Computed values

Calculations on PtGe (F-43m) (at 4 GPa) with GGA-PBE yield a density of states at the Fermi level of 0.408 states/eV per atom and a mean Fermi velocity of 9.793 10⁵ m/s.

Calculations on tetragonal ordered InTe0.6S0.4 (I4/mmm) (uniaxial strain ∥ [100]: -3%) with GGA-PBEsol yield a volume of 26.3 Å³ per atom.

With MS2, we obtain for tetragonal Ag1 Al1 Cu1 (I4mm) a density of states within about 0.2 eV of the Fermi level of 0.220 states/eV per atom and a mean Fermi velocity of 11.13 10⁵ m/s.

With GW (G0W0 from LDA), we obtain for trigonal In1 N3 Y2 (P-3m1) a computed smallest direct gap of 2.940 eV.

Calculations on orthorhombic C3 Ge7 (Imm2) with SevenNet-l3i5 (machine-learned potential) (remark: doubtful: it relaxed to a cell whose proportions differ from the given one's by over 8%) yield a volume of 16.2 Å³ per atom.

With PET-MAD-S 1.6 (machine-learned potential), we obtain for tetragonal Mg1 N2 (I4/mmm) (remark: without LO-TO splitting) a top optical phonon of 1635 cm⁻¹.

With MS2, we obtain for tetragonal In4 La3 Li1 (I4mm) a density of states at the Fermi level of 0.837 states/eV per atom.

Calculations on cubic Lu3 S4 Sc1 (Pm-3m) with GGA-PBE yield a lowest optical phonon at the zone centre (negative if imaginary) of 66.93 cm⁻¹.

Calculations on Ga2Al3 (C2/m) (-2.4% biaxial strain in the (001) plane) with PET-MAD-S 1.6 (machine-learned potential) yield an energy relative to the unstrained cell of 4.854 meV/atom and a mean in-plane stress, positive in tension of -2.095 GPa.

Calculations on olivine-type lithium cobalt phosphate (under uniaxial strain of +3% in the [010] direction, other dimensions fixed) with DFT-LDA yield a largest spin moment on one atom of 2.565 μB. Experiment gives unstrained LiCoPO4 (olivine, orthorhombic, Pnma) an ordered moment of 3.54 μB (single crystal, for Co, 2 K, single-crystal neutron diffraction).

Calculations on trigonal Se1 Sn1 Te2 Zn2 (P-3m1) with GGA-PBEsol yield an energy of formation of -0.25 eV per atom.

With PBE+D3(BJ), we obtain for 3R-molybdenum disulfide a lowest optical phonon at the zone centre (negative if imaginary) of 286.3 cm⁻¹.

Calculations on tetragonal O6 Sn1 Sr2 Ta1 (P4/mmm) with GGA-PBE yield a density of states within about 0.2 eV of the Fermi level of 0.122 states/eV per atom.

With r2SCAN meta-GGA, we obtain for Ba2PbGeO6 (P4/mmm) (on the lattice of Ba2PbSnO6) a density of states within about 0.2 eV of the Fermi level of 0.375 states/eV per atom.

Calculations on tetragonal Fe1 Ni1 Pt2 (P4/mmm) (uniaxial strain ∥ [001]: -1.2%) with GGA-PBE yield a computed band gap of 0.00 eV.

Calculations on Eu3CoO4 (Pm-3m) with GGA-PBE yield an energy of formation of -2.21 eV per atom.